Calculated properties

formula, symmetry, case, theory, remark, result, lab value
Pb3ZrTi2O9, "Cm, #8", -, r²SCAN, -, lattice parameter a 10.16 Å; unit cell dimension b 5.635 Å; length of lattice vector c 7.013 Å; density 7.882 g/cm³; average nearest-neighbour interatomic distance 2.017 Å; angle between the a and c axes of the conventional cell 92.49 deg, -
H-type lanthanum pyrosilicate, -, -0.75% [010] uniaxial strain, r²SCAN, -, maximum first-shell Si–neighbour separation r_max 1.668 Å; mean lateral strain ε_lat 0.110 %, -
LiCuZnHfS4, "P222, #16", -1% [010] uniaxial strain, HSE06, -, calculated energy gap 2.47 eV, -
FeB-type zirconium monogermanide, -, -, r²SCAN, -, mean atomic volume 18.8 A^3/atom, -
HgInPTe, "R3m, #160", -, r²SCAN, -, density 6.532 g/cm³; average nearest-neighbour interatomic distance 2.604 Å; lattice parameter a 4.347 Å; length of lattice vector c 22.09 Å; Te-site bond length averaged over the 4 nearest neighbours 2.836 Å, -
BaCaBi, "P4/nmm, #129", -, PBEsol+D3(BJ), -, lowest optical-branch frequency at the BZ center (negative for an imaginary mode) 33.29 1/cm, -
Ru3Ag2Mn7, P3m1, -, PBEsol, -, ΔEf 0.22 eV/atom, -
MnFe4Pt3Pd4, "Pmmm, #47", -, HSE06, not the ground state, ΔEf -0.49 eV/atom, -
Sc5Hf3O8, R-3m, -, r²SCAN, -, density 8.121 g/cm³; average nearest-neighbour interatomic distance 2.202 Å; lattice parameter a 6.171 Å; length of lattice vector c 16.52 Å; O-site bond length averaged over the 6 nearest neighbours 2.255 Å, -
Sc4AuAg2In, R-3m, -, PBEsol, -, mean atomic volume 19.8 A^3/atom, -
FeCo2Ni9, "P4/mmm, #123", under 2 GPa, HSE06, "doubtful: the cells may be in different spin or electronic states, so their differences needn't come from the stated change", N(E) within ~0.4 eV of EF 0.276 states/eV per atom; electron spin polarization in an energy window around EF -20.28 %; largest local spin magnetic moment μ_spin 3.439 μ_B, -
Pb7SSe4Te2, R-3m, +0.8% uniaxial strain along [11-20], r²SCAN, doubtful, harmonic mean of the directional hole effective masses 0.140 m_e, -
SnZrO3, "P4mm, #99", +1% [110] uniaxial strain, r²SCAN, -, mean atomic volume 14.5 A^3/atom, -
Mg2Mn4Se4TeS, "Cm, #8", -, PET-OMat-S (machine-learned potential), -, Voigt–Reuss–Hill shear modulus 13.99 GPa; Young's modulus E in the Hill approximation 38.17 GPa; Voigt-Reuss-Hill Poisson ratio ν_VRH 0.364; isotropic aggregate VP 4.111 km/s; aggregate shear-wave velocity VS 1.900 km/s; elastic Debye temperature θD 213.6 K, -
PbCdSn2Se4, "Imma, #74", -, optB88-vdW, doubtful: it includes the strain energy of another functional's geometry, total-energy difference E − E(ordered P2/m) 0.023 meV per atom, -
Ti3VCrN5, R3m, +2% biaxial strain in the (0001) plane, PBEsol, -, strain component in the direction normal to (0001) -1.604 %, -
HfMoPtS6, "P3m1, #156", -, LDA, -, N(E) within ~0.2 eV of EF 0.207 states/eV per atom, -
Mg3GaSn4, Pmmm, -, PET-MAD-S 1.6 (machine-learned potential), -, mean atomic volume 23.0 A^3/atom, -
W3Nb3Pt2, "Pmm2, #25", -, PBEsol, -, N(E) within ~0.2 eV of EF 1.194 states/eV per atom; Voigt–Reuss–Hill shear modulus 105.1 GPa; Young's modulus E in the Hill approximation 278.9 GPa; Voigt-Reuss-Hill Poisson ratio ν_VRH 0.327; isotropic aggregate VP 5.100 km/s; aggregate shear-wave velocity VS 2.588 km/s, -
CrFe3, "P-6m2, #187", -, MEAM (force field), -, elastic Debye temperature θD 344.6 K, -
SiO2, C2/m, -, HSE06, -, calculated direct band gap 8.167 eV, "SiO2 (P42/mnm): optical gap = 8.75 eV (single crystal, 290 K, optical absorption threshold)"
AgP3O8, C2/m, -, SCAN+rVV10, -, strong-absorption onset (α = 10 μm⁻¹) 6.713 eV; reflectance at 589 nm 7.174 %; index of refraction at 589 nm 1.732; optical extinction coefficient at a wavelength of 589 nm 0.000; index of refraction at 193 nm 1.999; optical extinction coefficient at a wavelength of 193 nm 0.083, -
CuAlSiTe4, I-4, -2% biaxial strain in the (001) plane, HSE06, -, mean atomic volume 29.2 A^3/atom, -
Ca5Bi2O2, "P4/mmm, #123", ε_biax = +1.2% in the (001) plane, HSE06, -, strong-absorption onset (α = 10 μm⁻¹) 2.252 eV; reflectance at 589 nm 27.43 %; index of refraction at 589 nm 3.158; optical extinction coefficient at a wavelength of 589 nm 0.342; index of refraction at 193 nm 0.963; optical extinction coefficient at a wavelength of 193 nm 1.747, -